Si4C3Ge [Cm] by PBE → electronic DOS in a window of about ±0.2 eV centered on the Fermi energy 0.140 states/eV per atom
TaWMoN3 [P3m1], (0001) biaxial strain, ε_∥ = +2%, ε_⊥ = 0 by PBE → electronic DOS in a window of about ±0.2 eV centered on the Fermi energy 0.513 states/eV per atom, energy relative to the unstrained structure 18.93 meV/atom, direction-averaged in-plane stress σ_ip (positive for tension) 14.05 GPa
Nb6BC3 [Amm2] by LDA → electronic DOS in a window of about ±0.2 eV centered on the Fermi energy 0.434 states/eV per atom
HfNbTi2Si4 [Pmmm], at a pressure of 2.5 GPa by vdW-DF-cx → electronic DOS in a window of about ±0.2 eV centered on the Fermi energy 0.558 states/eV per atom
CoAg2Al [R-3m] by LDA → electronic DOS in a window of about ±0.2 eV centered on the Fermi energy 0.829 states/eV per atom, average Fermi velocity 3.191 10⁵ m/s, degree of spin polarisation around E_F -60.74 %, largest local spin magnetic moment μ_spin 1.690 μ_B
CuO, two-dimensional structure, in-plane uniaxial ε = +2.4%, ⊥ shortest lattice translation, other dimensions kept constant by revPBE → electronic DOS in a window of about ±0.2 eV centered on the Fermi energy 0.445 states/eV per atom
WMoO5 [I4mm], at a pressure of 5 GPa by PBEsol → electronic DOS in a window of about ±0.2 eV centered on the Fermi energy 0.379 states/eV per atom
Zr3Bi [P63/mmc] by r2SCAN → electronic DOS in a window of about ±0.2 eV centered on the Fermi energy 1.190 states/eV per atom
CsCl-type RhIn [Pm-3m] by PBE → electronic DOS in a window of about ±0.2 eV centered on the Fermi energy 0.589 states/eV per atom, average Fermi velocity 3.942 10⁵ m/s, direction-averaged Drude plasma frequency 4.809 eV, ρ_0λ averaged over transport directions 12.22 10⁻¹⁶ Ω m²
B27 TiSi, at a pressure of 20 GPa by MS2 → electronic DOS in a window of about ±0.2 eV centered on the Fermi energy 0.235 states/eV per atom
WSiC2 [P63mc] by PBEsol → electronic DOS in a window of about ±0.2 eV centered on the Fermi energy 0.364 states/eV per atom
anti-CdI2-type Ta2C, -1% isotropic strain within the (0001) plane by PBEsol (remark: doubtful: the k-mesh, or the interpolation on it, may be too coarse) → electronic DOS in a window of about ±0.2 eV centered on the Fermi energy 0.227 states/eV per atom, average Fermi velocity 3.991 10⁵ m/s
B2 LuAu, (001) biaxial strain, ε_∥ = +3%, ε_⊥ = 0 by LDA → electronic DOS in a window of about ±0.2 eV centered on the Fermi energy 0.509 states/eV per atom, average Fermi velocity 6.812 10⁵ m/s
WAl3 [I4/mmm] by PBE → electronic DOS in a window of about ±0.2 eV centered on the Fermi energy 0.682 states/eV per atom, average Fermi velocity 3.723 10⁵ m/s
SrCaVO4 [I4mm] by PBEsol → electronic DOS in a window of about ±0.2 eV centered on the Fermi energy 0.321 states/eV per atom, degree of spin polarisation around E_F 82.52 %, largest local spin magnetic moment μ_spin 0.764 μ_B
PtPdSi2 [Pmn21], +1.6% isotropic strain within the (100) plane by PBE → electronic DOS in a window of about ±0.2 eV centered on the Fermi energy 0.264 states/eV per atom, energy relative to the unstrained structure 4.523 meV/atom, direction-averaged in-plane stress σ_ip (positive for tension) 2.526 GPa
PbTiCSn [P3m1] by PBE → electronic DOS in a window of about ±0.2 eV centered on the Fermi energy 0.629 states/eV per atom, average Fermi velocity 2.650 10⁵ m/s
NbMoSSe3 [P3m1] by rSCAN → electronic DOS in a window of about ±0.2 eV centered on the Fermi energy 0.465 states/eV per atom
LaAu [Cmcm] by LDA → electronic DOS in a window of about ±0.2 eV centered on the Fermi energy 0.756 states/eV per atom, average Fermi velocity 4.327 10⁵ m/s
GaAlNBi [Pmm2] by revTPSS → electronic DOS in a window of about ±0.2 eV centered on the Fermi energy 0.346 states/eV per atom
Fe2PCl, sheet, +1% uniaxial strain along a shortest lattice vector, other dimensions held by PBEsol → electronic DOS in a window of about ±0.2 eV centered on the Fermi energy 0.769 states/eV per atom, degree of spin polarisation around E_F -9.38 %, largest local spin magnetic moment μ_spin 2.097 μ_B, energy relative to the unstrained structure -0.217 meV/atom, in-plane uniaxial stress (+ tensile, − compressive) 0.129 N/m
B2 AuZn [Pm-3m] by PBEsol → electronic DOS in a window of about ±0.2 eV centered on the Fermi energy 0.238 states/eV per atom, average Fermi velocity 14.54 10⁵ m/s, VRH shear modulus G 22.14 GPa, isotropic Young's modulus in the Voigt–Reuss–Hill (VRH) scheme 63.14 GPa, stiffness matrix element C11 147.2 GPa, stiffness matrix element C12 139.9 GPa; vs expt.: C11 = 147.4 GPa (single crystal, experiment), C12 = 126.3 GPa (single crystal, ultrasonic pulse echo)
TaNbCN [P3m1], -3.6% biaxial strain in the (10-10) plane by PBE → electronic DOS in a window of about ±0.2 eV centered on the Fermi energy 0.564 states/eV per atom, average Fermi velocity 4.229 10⁵ m/s
TiWO5 [Amm2], -0.75% isotropic strain within the (100) plane by PBE → electronic DOS in a window of about ±0.2 eV centered on the Fermi energy 0.085 states/eV per atom, energy relative to the unstrained structure 2.530 meV/atom, direction-averaged in-plane stress σ_ip (positive for tension) -3.679 GPa